1. B2H2In2KO18P4Rb (P1, no. 1): PBEsol+D3(BJ) volume 11.8 Å³ per atom
2. GeSiSn (P3m1, no. 156): DFT-LDA density of states within about 0.4 eV of the Fermi level 0.081 states/eV per atom
3. GeMg4O8Si (P3m1, no. 156), Ag replacing Mg (site 2 of 2), 12.5% Ag doping: PBE+D3 net spin moment of the cell 1 μB, largest spin moment on one atom 0.445 μB
4. Pb2ZrTiO6 (Pmm2), neutral O vacancy (next to 2 Zr), 30-atom cell: DFT (PBEsol) mean outward shift of the defect site's first shell of neighbours 0.024 Å, largest shift of a host atom 0.154 Å
5. As2Ga6In6P9Sb (Pm, no. 6): DFT-LDA mean electron effective mass 0.05 electron masses
6. WC-type niobium nitride, (11-20) surface plane, slab thickness = 4.4 Å: DFT (PBE) density of states within about 0.2 eV of the Fermi level 0.900 states/eV per atom
7. Se4SnTi (P3m1, no. 156): HSE06 hybrid DFT calculated widest gap near the Fermi level 0.451 eV, calculated gap between filled and empty levels 0.451 eV
8. CoCuPt (P3m1, no. 156), (11-20) surface plane, slab thickness = 5.3 Å: r2SCAN meta-GGA work function 4.68 eV
9. AlCNbTi (P-6m2, no. 187), (11-20) surface plane, slab thickness = 4.6 Å: PET-OMAD-S (machine-learned potential) surface energy 2.66 J/m²
10. GaAlP2 (P3m1), (11-20) surface, 5.8 Å film: DFT (PBE) mean distance to the nearest neighbour 2.348 Å, distance between the film's outermost nuclei 4.254 Å, shortest distance between two atoms 2.318 Å
11. face-centered cubic nickel, (001) surface plane, slab thickness = 10.4 Å: WC calculated band gap 0.00 eV [expt.: bulk Ni (Fm-3m): band gap 0 eV (a metal, no gap)]
12. silver arsenate (Ag3AsO4) (P-43n, no. 218), P replacing As, substitution level 1/4: DFT (PBE) lattice constant a 6.200 Å, mean distance from the doped site to its 4 nearest neighbours 1.570 Å, change in volume per atom -1.514 %
13. tantalum pentoxide (Ta2O5) (Cmmm, no. 65), (100) surface plane, slab thickness = 3.9 Å: PW91 ionization potential 6.80 eV
14. CoRh (R-3m, no. 166), (11-20) surface plane, slab thickness = 7.8 Å: PBE+D2 net magnetic moment 1.20 μB per atom
15. α-GeSe (Pnma), sheet, 3 layers: DFT (PBEsol) ionization potential 4.58 eV [expt.: GeSe (orthorhombic (GeS-type, Pnma)): ionisation energy 5.47 eV (photoemission)]
16. ScInGaN3 (P3m1): DFT (PBEsol) (remark: without LO-TO splitting) highest zone-center phonon frequency 619 cm⁻¹
17. Ge3Si3N8 (Pm), neutral Ge vacancy (site 3 of 3), 28-atom cell: DFT (PBEsol) calculated widest gap near the Fermi level 2.451 eV, calculated gap between filled and empty levels 0.000 eV
18. molybdenum disulfide (MoS2), isolated sheet: DFT (PBE) calculated widest gap near the Fermi level 1.648 eV, calculated gap between filled and empty levels 1.648 eV
19. 6H-cadmium iodide (P3m1, no. 156), Se replacing I (site 3 of 6), 4.17% Se doping: HSE03 calculated widest gap near the Fermi level 2.540 eV, calculated gap between filled and empty levels 0.000 eV, net spin moment of the cell 1 μB, largest spin moment on one atom 0.327 μB [expt.: undoped CdI2 (phase not stated): band gap 3.5 eV]
20. Cd2SSe (R3m, no. 160), (11-20) surface plane, slab thickness = 4.3 Å: WC electron affinity 3.95 eV
21. Ge3SnTe4 (Cm, no. 8), (010) surface plane, slab thickness = 4.2 Å: HSE06 hybrid DFT calculated band gap 0.80 eV
22. As4Ba3Zn2 (C2/m, no. 12): optB86b-vdW calculated band gap 0.00 eV
23. Ge2Si3C3Sn2 (R3m), Sb substituting for Sn (3-fold site), 1 in 8: DFT (PBE) density of states within about 0.4 eV of the Fermi level 0.153 states/eV per atom
24. AlIn4P5 (R3m, no. 160), (11-20) surface plane, slab thickness = 8.2 Å: LAK electron affinity 3.84 eV